First-principles data

Calculations on CsInO2 (space group C2/c) with r2SCAN meta-GGA yield a net moment of 0.00 μB per atom. With r²SCAN+rVV10, we obtain for rubidium thallium indium bromide (Rb2TlInBr6) (space group Fm-3m) a net moment of 0.00 μB per atom. Calculations on In1 Mg4 Sb1 Te4 (space group R3m) with r2SCAN meta-GGA yield a net moment of 0.00 μB per atom. Calculations on Rb2NiCl6 (space group Fm-3m) with DFT (PBE) yield a net moment of 0.00 μB per atom. With HSEsol, we obtain for potassium aluminum selenide (KAlSe2) (space group C2/c) a net moment of 0.00 μB per atom. With HSEsol, we obtain for Rb2NaGaAs2 (space group Ibam) a net moment of 0.00 μB per atom. Calculations on yttrium nickel arsenide (Y2NiAs2) (space group P6_3/mmc) with DFT (PBE) yield a net moment of 0.00 μB per atom. With DFT (PBE), we obtain for Cs2NiCl4 (space group I4/mmm) a net moment of 0.00 μB per atom. Calculations on Cd2ICl3 (space group P-3m1) with HSEsol yield a net moment of 0.00 μB per atom. Calculations on the Ca-Pb compound CaPb (space group Pm-3m) with DFT (PBE) yield a net moment of 0.00 μB per atom. Calculations on scandium fluoride (ScF3) (space group Fd-3m) with r2SCAN meta-GGA yield a net moment of 0.00 μB per atom. Calculations on cubic RbBH4 (space group F-43m) with DFT (PBE) yield a net moment of 0.00 μB per atom. Calculations on VRhSn (space group F-43m) with r2SCAN meta-GGA yield a net moment of 0.00 μB per atom. Calculations on K6AsI3 (space group R3) with DFT (PBE) yield a net moment of 0.00 μB per atom. Calculations on barium calcium magnesium telluride (BaCaMgTe3) (space group Cmcm) with r2SCAN meta-GGA yield a net moment of 0.00 μB per atom. With r2SCAN meta-GGA, we obtain for barium gallium tin hydride (Ba3GaSnH5) (space group R3m) a net moment of 0.00 μB per atom. With r²SCAN+U+rVV10, we obtain for β-NaFeO2 a net moment of 0.00 μB per atom. Measurements on NaFeO2 (R-3m) find a saturation moment per atom of 1.25 μB (in a saturating field, pulsed-field magnetization to 25 T). Calculations on lanthanum iridium sulfide (LaIrS3) (space group Pnma) with DFT (PBE) yield a net moment of 0.00 μB per atom. With r²SCAN+rVV10, we obtain for Cs3LuCl6 (space group P21/c) a net moment of 0.00 μB per atom. With r²SCAN+rVV10, we obtain for Ge11 Mg2 O30 Pb6 (space group R-3) a net moment of 0.00 μB per atom. With r²SCAN+rVV10, we obtain for rubidium palladium antimonide (Rb2PdSb2) (space group Cmcm) a net moment of 0.00 μB per atom. Calculations on B1 C5 La1 (space group Cmcm) with r2SCAN meta-GGA yield a net moment of 0.00 μB per atom. Calculations on potassium copper telluride (KCuTe) (space group Cmcm) with DFT (PBE) yield a net moment of 0.00 μB per atom. With r2SCAN meta-GGA, we obtain for uranium manganese boride (UMn2B2) (space group I4/mmm) a net moment of 0.41 μB per atom. Calculations on NaMg4N3 (space group R-3m) with r²SCANh yield a net moment of 0.00 μB per atom. With r2SCAN meta-GGA, we obtain for MgZr2N (space group R-3m) a net moment of 0.00 μB per atom. Calculations on Ca1 O6 S2 (space group R-3m) with HSE06 hybrid DFT yield a net moment of 0.00 μB per atom. Calculations on sodium tin bromide (Na2SnBr6) (space group P-31m) with vdW-DF3-opt2 yield a net moment of 0.00 μB per atom. With r²SCAN+U, we obtain for Ni1 O6 Sb1 Sr2 (space group I4/m) a net moment of 0.10 μB per atom. With r²SCAN+rVV10, we obtain for magnesium manganese chloride (MgMnCl4) (space group P2/m) a net moment of 0.00 μB per atom. With r²SCAN+rVV10, we obtain for CsMgCl3 (space group P63/mmc) a net moment of 0.00 μB per atom. Calculations on MnSiF6 (space group P21/c) with r²SCAN+U (remark: the magnetic order is undecided) yield a net moment of 0.00 μB per atom.